SbBO3 [P-1] by HSE06+D3(BJ) → calculated direct gap E_g,dir 4.861 eV, orientationally averaged effective hole mass (harmonic average) 1.506 mₑ
WGe2 [I4/mmm], substitutional Hf on the W site, 1 in 9 by LDA → electronic density of states near the Fermi level (within about 0.4 eV) 0.301 states/eV per atom
Ca5SbP2 [I4/mcm] by r2SCAN → lattice parameter along the a axis 7.926 Å, c-axis length 13.77 Å
Mn7Fe [Fm-3m], neutral Mn vacancy (next to 2 Fe and 10 Mn), 32-atom cell, Fe-rich by BEEF-vdW (remark: doubtful: it includes the strain energy of another functional's geometry) → E_f 2.2 eV
Mg4Zn3 [R-3], substitutional Li on the Mg site (next to 8 Mg and 6 Zn), 1 in 16 by LDA (remark: doubtful: it includes the strain energy of another functional's geometry) → substitution energy E_sub -0.5 eV
tetragonal YNbO4(101) surface [I4_1/a], 14.0 Å film by HSE12s (remark: doubtful: the cells may differ in a second way, such as a distortion that only some of them made, so their differences needn't come from the stated change) → calculated band gap E_g 5.5 eV [observed: bulk YNbO4 (C2/c): band gap 4.1 eV (powder, absorption edge and luminescence excitation)]
Mn3N2 [P4/mmm], substitutional Ti on the Mn site (5-fold site), 1 in 24 by r²SCAN+rVV10 → electronic density of states near the Fermi level (within about 0.4 eV) 0.351 states/eV per atom, spin polarization near the Fermi level -7.99 %, total spin moment m_s of the cell 3.11 Bohr magnetons, maximum spin magnetic moment on a single atom 3.575 Bohr magnetons
Ca5Pd2 [P-1], Zr substituting for Ca (4-fold site), 1 in 20 by optB88-vdW (remark: doubtful: it includes the strain energy of another functional's geometry) → substitution energy E_sub 1.0 eV
IrGaAl4(010) surface [I4_1/amd], 10.5 Å film by r2SCAN → electronic density of states near the Fermi level (within about 0.2 eV) 0.368 states/eV per atom
MoO3 [Pnna], neutral F interstitial, 32-atom cell by MS0 → calculated largest gap near E_F 1.890 eV, calculated gap between the highest occupied and lowest unoccupied levels 0.000 eV [observed: undoped MoO3 (orthorhombic alpha-MoO3, Pnma): band gap 3.2 eV]
YMnPdSi2, thin (100)-oriented layer, about 8 Å thick by HSE06 → electronic density of states near the Fermi level (within about 0.2 eV) 0.337 states/eV per atom, spin polarization near the Fermi level 46.96 %, maximum spin magnetic moment on a single atom 3.980 Bohr magnetons
TaCo3(100) surface [I4/mmm], 9.0 Å film by PBEsol → WF 4.6 eV
wurtzite-stannite Cu2ZnGeS4 [Pmn21], Br substituting for S (site 2 of 3), 1 in 16 by r²SCAN+D3(BJ) → substitution energy E_sub 1.3 eV
Pt3Ni5(110) surface [P4/mmm], 3.8 Å film by HSE06 → WF 5.0 eV
MgRh6Si4 [P-6m2], neutral Rh vacancy (4-fold site), 33-atom cell by r²SCAN+D3(BJ) → electronic density of states near the Fermi level (within about 0.4 eV) 0.332 states/eV per atom
CaAl4(100) surface [I4/mmm], 10.7 Å film by r2SCAN → electronic density of states near the Fermi level (within about 0.2 eV) 0.306 states/eV per atom